Calculated properties

ZrScMg (I4mm) by HSEsol → calculated band gap 0.00 eV
MoCdN2 (P63mc) by DFT-HSE06 → calculated band gap 0.00 eV
wurtzite GaP (P63mc) by DFT-PBEsol → calculated band gap 1.29 eV [observed: GaP (P63mc): band gap 2.19 eV (nanostructure, film, 10 K, photoluminescence excitation)]
InScY2N4 (Cmmm), at 8 GPa by DFT-r2SCAN → calculated band gap 1.22 eV
Al2S2Se (Imm2) by DFT-PBEsol → calculated band gap 1.07 eV
Mn2MgP2 (P-3m1) by DFT (LDA) → calculated band gap 0.00 eV
ZnO2 (zinc peroxide) (Pa-3), +1% biaxial strain in (110), no Poisson relaxation by DFT-HSE06 → calculated band gap 4.38 eV [observed: ZnO2 (Pa-3): band gap 4.6 eV (nanostructure, optical absorption)]
wurtzite magnesium selenide, +2.4% biaxial strain in (10-10), no Poisson relaxation by evGW0@PBEsol → calculated band gap 4.04 eV [observed: unstrained MgSe (zinc blende, F-43m): band gap 4.05 eV (300 K)]
Cd3HgS2Te2 (P3m1) by TASK → calculated band gap 0.90 eV
hexagonal lithium zinc antimonide by TASK → calculated band gap 1.28 eV
CaCdAsH (P63mc) by B1WC → calculated band gap 1.90 eV
GaAl3GeO8 (Cm) by DD-r2SCANH → calculated band gap 7.38 eV
InSrNaF6 (P312) by DFT-HSE06 (remark: doubtful: two programs disagree under PBEsol) → calculated band gap 7.76 eV
PtHf3S3Se5 (P3m1) by HISS+SOC → calculated band gap 0.82 eV
CaNaP (P4/nmm) by LC-ωPBE → calculated band gap 6.49 eV
Ca3MgO4 (Pmmm) by DFT-HSE06 → calculated band gap 5.63 eV
AlGaHgTe3Se (P1) by PBE0 → calculated band gap 2.23 eV
VAl2 (Cmmm) by DFT-r2SCAN → calculated band gap 0.00 eV
Cu2CoHfSe4 (I-42m) by SCAN+rVV10 → calculated band gap 0.55 eV
Zr2Hf (P-62m) by DFT-PBEsol → calculated band gap 0.00 eV [observed: Zr2Hf (phase not stated): band gap 0 eV (a metal, no gap)]
BAl4As4Sb (I-4m2), +1.5% shear strain between [100] and [001] by DFT-HSE06 → calculated band gap 0.97 eV
SeICl (P1) by GW (G₀W₀@HSE06) → calculated band gap 2.65 eV
Si3GeSn2 (I-4m2), +1% biaxial strain in the (001) plane by HLE17 → calculated band gap 0.36 eV
CdZn2S2Se (Imm2) by DFT-HSE06 → calculated band gap 2.30 eV
ZnCdMg4O6 (P-3m1), -2.4% strain along the [0001] axis, no transverse cell relaxation by DFT-HSE06 → calculated band gap 4.09 eV
Cd3ZnTe4 (R3m) by r2SCAN+rVV10 → calculated band gap 1.10 eV
Sn4S7Se (R3m), at 6 GPa by DFT-HSE06 → calculated band gap 1.56 eV
GaZnAu2La (I-4m2) by DFT-HSE06 → calculated band gap 0.00 eV
SnInNaO4 (I-4) by DFT-HSE06 → calculated band gap 3.50 eV
BiLuO3 (R-3), at 4 GPa by PBE0 → calculated band gap 4.30 eV
ZnCu2I4 (I-42m), +1% uniaxial deformation along [100] by GW (G₀W₀@r2SCAN) → calculated band gap 2.88 eV [observed: ZnCu2I4 (I-42m): band gap 3.1 eV (film, optical absorption)]
CuAu-ordered copper aluminum sulfide, at 9 GPa by DFT-HSE06 → calculated band gap 2.90 eV [observed: CuAlS2 (I-42d) at ambient pressure: band gap 3.49 eV (300 K, optical)]